Simulation summary

formula  symmetry  system  theory  remark  result  observed
Fe3Pd8  C2/m  -  SevenNet-l3i5 (machine-learned potential)  without LO-TO splitting  top optical phonon 219 cm⁻¹  -
Li7TaO6  R3  -  GLLB-SC  doubtful: the result may have an error that comes from the set-up or the analysis  mean electron mass 2.86 electron masses  -
MgFeIr  Imma  magnetic configuration: parallel  DFT (PBEsol)  -  net moment 0.70 μB per atom  -
CaTiGe2O7  C2  -  HSE06+BSE  -  binding energy of the lowest direct exciton 1.179 eV; energy of the lowest bright exciton 3.950 eV; refractive index at 589 nm with excitons 2.100  -
TaCo4Au  F-43m  ferromagnetic order  WC  -  density of states within about 0.2 eV of the Fermi level 1.455 states/eV per atom; spin polarisation near the Fermi level -59.44 %; largest spin moment on one atom 0.800 μB  -
GaAlSe3  Cmc2_1  +1.2% (010) biaxial strain  LMBJ  -  theoretical smallest direct gap 2.483 eV  -
MnIr2Al3  P4/mmm  -2.4% (110) biaxial strain  rMS-RPBEl  -  net moment 0.26 μB per atom  -
Sc3GaAl2N6  Cm  +1.6% strain along the [001] axis, no transverse cell relaxation  BLYP  -  mean electron mass 0.85 electron masses  -
Sr2Hg3ZnGa4  P-4m2  -  r2SCAN meta-GGA  -  volume 22.8 Å³ per atom  -
Cd2Al3GaTe8  C2  in the Mg2Al3GaTe8 lattice  r2SCAN meta-GGA  -  mean electron mass 0.50 electron masses  -
Ta3Sc2S6  R32  -  r2SCAN meta-GGA  -  volume 17.6 Å³ per atom  -
trimanganese silicide (Mn3Si)  P6_3/mmc  in the Mn3Ge lattice  SCAN+rVV10  -  theoretical band gap 0.00 eV  unstrained Mn3Si (Fm-3m): band gap = 0 eV (a metal, no gap)